zinc-blende CSi, +1.5% uniaxial strain along [110]; PW91; calculated band gap: 1.33 eV; vs experiment: unstrained CSi (β (cubic, diamond-type), F-43m): band gap 2.2 eV
LaN4Sc3 (space group Cmmm), on the lattice of YSc3N4; DFT-PBEsol; calculated band gap: 0.00 eV
CuLaOSe (space group P4/nmm), on the lattice of LaCuOTe; r2SCAN+rVV10; calculated band gap: 1.38 eV; vs experiment: unstrained CuLaOSe (P4/nmm): band gap 2.8 eV (direct)
ordered In0.5Al0.5N (space group P3m1); DFT (LDA); calculated band gap: 0.35 eV; vs experiment: In0.5Al0.5N (alloy, wurtzite, P63mc): optical gap 2.56 eV (film, sputtered on sapphire, degenerate n-type 10^20-10^21 cm-3, Burstein-Moss shifted)
Al2BrSb (space group Cm), on the lattice of Ga2SbBr; HSE06@PBE; calculated band gap: 0.67 eV
Al2B4N5Sb (space group Amm2); HSE06@PBE; calculated band gap: 1.32 eV
C2N5Ti5V2 (space group R3m), +3% biaxial strain in the (0001) plane; DFT-PBE; calculated band gap: 0.00 eV
spinel ZnIn2O4 (space group Fd-3m), -1% biaxial strain in the (001) plane; HSE06@PBE; calculated band gap: 2.67 eV
InGa5P6 (space group Cm), +1.2% shear strain between [100] and [001]; PBEsol+D3(BJ); calculated band gap: 1.02 eV
CoIr (space group R-3m), -1.5% biaxial strain in the (0001) plane; DFT-PBE (remark: not the ground state); calculated band gap: 0.00 eV
ordered Si0.5Sn0.5 (space group P6_3mc); DFT-PBEsol; calculated band gap: 0.29 eV
GeInO7SiY (space group P1), -1% biaxial strain in the (001) plane; HSE06@PBE; calculated band gap: 4.89 eV
ordered Al0.75Ga0.25Sb0.5As0.5 (space group Fmm2), +1.6% biaxial strain in the (001) plane, other dimensions held; HSE06@PBE; calculated band gap: 0.98 eV
ordered MoS0.25Se1.25Te0.5 (space group Pm), -2.25% uniaxial strain along [010]; DFT-HSE06; calculated band gap: 0.96 eV
Co3PdSi8 (space group Cmmm); DFT-PBE; calculated band gap: 0.00 eV
argutite (GeO2), +2% biaxial strain in the (001) plane, other dimensions held; HSE06@PBE; calculated band gap: 2.60 eV; vs experiment: unstrained GeO2 (rutile, P42/mnm): band gap 4.68 eV
Mo2O12ReW (space group Imm2); WC; calculated band gap: 0.00 eV
AuGaS2 (space group P3m1); DFT-HSE06; calculated band gap: 0.00 eV
Se4SnV (space group P-3m1), -2% uniaxial strain along [11-20]; PBE+D3(BJ); calculated band gap: 0.00 eV
ordered In1.5Al0.5NSb (space group Cmm2); rev-vdW-DF2; calculated band gap: 0.00 eV
LiPd2Sb (space group Fm-3m); DFT-PBEsol; calculated band gap: 0.00 eV
AuBiF2H2 (space group R3m); DFT-HSE06 (remark: doubtful: the step to a band edge, which was taken from another method's bands, may not hold here); calculated band gap: 0.00 eV
BaTiO3 (space group Amm2); GW (G₀W₀@PBE); calculated band gap: 3.94 eV; vs experiment: BaTiO3 (tetragonal perovskite): band gap 3.2 eV (approximate value)
CaF4Mn (space group I4/mcm); DFT-r2SCAN; calculated band gap: 3.25 eV
C2HfW (space group Fd-3m); TPSS; calculated band gap: 0.00 eV
PtS2, nanosheet, on the lattice of PtSe2; DFT-HSE06; calculated band gap: 2.11 eV
AlN3Sc2 (space group P-3m1); DFT-PBEsol; calculated band gap: 0.20 eV
PbAl2ZrO6 (space group I-42m), at 5 GPa; PBE+rVV10L; calculated band gap: 1.82 eV
Ge3Hf3N8 (space group P-6), +2% biaxial strain in the (0001) plane, other dimensions held; DFT-HSE06; calculated band gap: 2.77 eV
Ga3N2P (space group P3m1), -1.2% biaxial strain in the (0001) plane; DFT (LDA); calculated band gap: 0.00 eV
GeLi2O6Te (space group R3), +2% biaxial strain in the (0001) plane, other dimensions held; LAK; calculated band gap: 2.47 eV; vs experiment: unstrained GeLi2O6Te (R3): band gap 4.65 eV (powder, diffuse reflectance)
NbVC2 (space group P4/mmm); AM05; calculated band gap: 0.00 eV